compound & space group & case & theory & remark & result & observed \\
\hline
Mn₈CoNi₃Al₄ & P4̄3m, cubic & +1.6% uniaxial strain along [110], other dimensions held & SevenNet-0 (machine-learned potential) & - & E_strained − E_unstrained 1.354 meV atom⁻¹; uniaxial stress (tension positive) 2.339 GPa & - \\
TmMn₂Ge₂ & I4/mmm, tetragonal & +1.5% biaxial strain in the (110) plane & PBEsol & - & net magnetization 1.09 μ_B/atom & - \\
In₃BAs₄ & R3̄m, rhombohedral & at 6 GPa & SOGGA & - & V/N 18.3 Å³/atom & - \\
CsIBr₆ & R3̄, rhombohedral & - & MS1 & doubtful & electron effective mass m* 1.04 m_0 & - \\
Sr4As2ClBr & P-1 & P-1 order & r²SCAN & - & calculated band gap 1.71 eV & - \\
Mg2La2Sb2C & I4/mmm & - & PBEsol & - & enthalpy of formation -0.68 eV per atom & - \\
alpha-carbon monoxide & - & - & rev-vdW-DF2 & - & strong-absorption onset (α = 10 μm⁻¹) 5.794 eV; reflectance at 589 nm 3.337 %; n at 589 nm 1.447; imaginary refractive index (589 nm) 0.000; n at 193 nm 1.593; imaginary refractive index (193 nm) 0.325 & CO (P213): refractive index 1.3 (film, at 632.8 nm, 20 K, laser interferometry) \\
FeTi₂Si₂ & C2/m, monoclinic & -1% biaxial strain in the (001) plane & r²SCAN & - & reflectance at 589 nm 53.49 %; n at 589 nm 3.275; imaginary refractive index (589 nm) 3.145; n at 193 nm 2.010; imaginary refractive index (193 nm) 2.035 & - \\
CaTl₂As₂ & P6₃/mmc, hexagonal & - & PET-OMat-S (machine-learned potential) & - & second-order elastic constant C44 15.76 GPa; Poisson's ratio from the Hill-averaged bulk and shear moduli 0.269; v_L (polycrystal) 3.008 km s⁻¹; transverse sound velocity v_t of the polycrystalline aggregate 1.690 km s⁻¹; elastic Debye temperature θ_D 181.2 K & - \\
Fr₃CuAg₂Bi₂ & C2/m, monoclinic & - & HSE06 & - & calculated density 6.949 g/cm³; avg. NN distance r_NN 3.205 Å; cell length a 12.03 Å; b lattice parameter 6.924 Å; length of lattice vector c 8.909 Å; β (conventional cell) 118.4 ° & - \\
Mg2LaNi9 & R-3m & - & PBEsol+U+SOC & - & average DOS within approximately ±0.4 eV of the Fermi level 1.099 states/eV per atom; largest single-atom μ_orb (magnitude) 0.017 μB & - \\
carbon disulfide & P4₂/mnm, tetragonal & - & r²SCAN+rVV10+SOC & doubtful & electron effective mass m* 1.14 m_0 & - \\
Mg₂Pb₃S₃Se₂ & Imm2, orthorhombic & at 8 GPa & r²SCAN & - & calculated band gap 0.57 eV & - \\
Mg₅ZrTa₃ & C2, monoclinic & - & r²SCAN & - & V/N 20.6 Å³/atom & - \\
ZrNiSi₃ & Cmmm, orthorhombic & - & MACE-MPA-0 (machine-learned potential) & - & bulk modulus 141 GPa & - \\
BaMgSi & P6₃/mmc, hexagonal & - & PBEsol & without LO-TO splitting & highest Γ-point phonon frequency 301 1/cm & - \\